First-principles data

PBE+D3(BJ) run on Ge₃Sn (space group P3m1, No. 156) finished: formation energy from the elements = 0.1 eV atom⁻¹
PBEsol+U run on MnS (space group R3̄m, No. 166) finished: V/N = 18 Å3/atom; vs experiment: MnS (F-43m): volume = 21.95 Å³/atom (diffraction)
DFT-PBE run on Al2SbAs (space group Pmn21) finished: calculated band gap = 1.0 eV
DFT-PBE run on PtCuSn2 (space group Pnnm), +1.5% biaxial strain in the (001) plane finished: cell parameter a = 5.374 Å, b-axis length = 7.216 Å, cell length c = 4.181 Å, mass density = 10.16 g/cm3, average distance from each atom to its closest neighbor = 2.704 Å, shortest Pt–neighbor distance in the first coordination shell = 2.687 Å
DFT (r2SCAN) run on MoVS₄ (space group P6̄m2, No. 187), (0001)-plane biaxial strain: +1.5% finished: net spin moment = 0.2 μB/atom
EAM (force field) run on Fe₂CoPtNi₈ (space group Amm2, No. 38), under uniaxial strain of -2.4% in the [001] direction finished: V/N = 11 Å3/atom
HSE06@PBE run on Sn₃SO₆ (space group Cmcm, No. 63), at 2 GPa finished: calculated min. direct gap = 2.963 eV
DFT (r2SCAN) run on AuGaAl (space group F-43m), on the lattice of CuGaAl finished: incompressibility = 230 GPa
DFT-PBE run on Pb2SnTiO6 (space group Pmm2), +2.25% shear strain between [100] and [010] finished: calculated min. direct gap = 1.905 eV
WC run on CaF2 (space group Fm-3m) finished: V/N = 13 Å3/atom; vs experiment: volume = 13.59 Å³/atom (diffraction)
DFT (LDA) run on Sc₅InN₆ (space group C2/m, No. 12) finished: V/N = 11 Å3/atom
DFT-PBEsol run on Sr₂SnPbO₆ (space group P4/mmm, No. 123) finished: total density of states (TDOS) at EF = 0.060 states/eV per atom